Computed values

[r2SCANh] Bi3ScTa12O36 in Cm: magnetic moment per atom = 0.00 Bohr magnetons per atom
[HSE] Bi8In3Nb4SbO28 in P2/m, without spin polarization: calculated VBM–CBM gap = 1.71 eV
[r2SCAN+rVV10] PtCu2 in I4_1/amd: ρ = 14.06 g/cm³, energy relative to competing phases = 8 meV/atom, E_coh per atom = 4.95 eV atom⁻¹, electronic density of states at the Fermi level N(E_F) = 0.50 per eV per atom
[r²SCAN] Hf5Al3C in P6_3/mcm, v_Al× center, Al-rich chemical potentials: defect formation energy = 2.69 eV
[HSE] Zr3SnO8 in P1: HSE06 bulk modulus = 205 GPa, modulus of rigidity from HSE06 = 88 GPa, modulus of elasticity (HSE06) = 232 GPa
[HSE] Mg3(BO3)F3 in P6_3/m: calculated VBM–CBM gap = 7.66 eV
[r²SCAN] ScIn(AsO4)2(11-2) in C2/m: surface formation energy = 0.67 J/m²
[r²SCAN] Hf3Co2Zn3(001) in Cmcm: surface formation energy = 1.66 J/m²
[r2SCAN+rVV10] AgCdInS3 in C222: modulus of elasticity in shear = 15 GPa, modulus of elasticity in tension = 41 GPa
[HSE] r-BS in R-3m: calculated VBM–CBM gap = 2.93 eV; vs experimental value: band gap = 3.1 eV (rhombohedral layered r-BS, powder, 300 K, UV-visible absorption spectroscopy)
[r2SCAN+rVV10] Sn2Sb2Te5 in P-3m1: ρ = 6.39 g/cm³, energy relative to competing phases = 2 meV/atom, E_coh per atom = 2.98 eV atom⁻¹
[r2SCAN+rVV10] Sc6Te2Se in C2/m: magnetic moment per atom = 0.00 Bohr magnetons per atom
[r2SCAN+rVV10] Na2Mg3F8 in C2/m, (100) surface, atoms: as cut: ionisation energy I at the semilocal level = 6.09 eV, E_vac − E_CBM (semilocal DFT) = -1.55 eV
[RPA, on RPBE's structures] delta-Ni2Al3 in P-3m1, (0001) surface, sites: 1: ΔE_H* (RPA) = -0.18 eV
[r²SCAN] Y7CoAl24O48 in C2: ρ = 4.10 g/cm³, energy relative to competing phases = 65 meV/atom, E_coh per atom = 6.54 eV atom⁻¹
[HSE] Sr3Ga2As4 in C2/c: magnetic moment per atom = 0.00 Bohr magnetons per atom
[r²SCAN] MgHg8Cd7O16(120) in C2/m: surface formation energy = 0.43 J/m²
[r²SCAN] BaSrAuGe3 in Fmmm: ρ = 6.67 g/cm³, energy relative to competing phases = 3 meV/atom, E_coh per atom = 3.87 eV atom⁻¹, electronic density of states at the Fermi level N(E_F) = 0.15 per eV per atom
[RPA, on RPBE's structures] VIr3 in Pm-3m, (111) surface, sites: 1: RPA adsorption energy of H2O = -0.74 eV, RPA adsorption energy of NH3 = -1.07 eV, RPA adsorption energy difference (H2O minus NH3) = 0.33 eV
[r²SCAN] Ti2WPd in P4/mmm, H_i center: H–host binding energy for a single guest atom = 0.09 eV, relaxation volume Ω_rel of an interstitial hydrogen atom = 3.0 Å^3, change in the cell's net magnetic moment due to a single hydrogen interstitial = 0.00 Bohr magnetons
[r²SCAN] Sc3Rh4Ga(01-15) in R-3m: surface formation energy = 1.93 J/m²
[r²SCAN] Zr3N in R-3c, dilute Ca solute: solution enthalpy ΔH_sol of calcium = 1.74 eV, solution energy of Ca referenced to its chemical potential at saturation = 1.74 eV, misfit volume of Ca = 5.1 Å^3
[HSE] Cu2SnSe2S in Cc: calculated smallest direct band-gap energy E_g,dir = 0.35 eV, calculated band gap with SOC = 0.34 eV
[HSEsol] Ag2Al2TeSe3 in C2: calculated VBM–CBM gap = 2.11 eV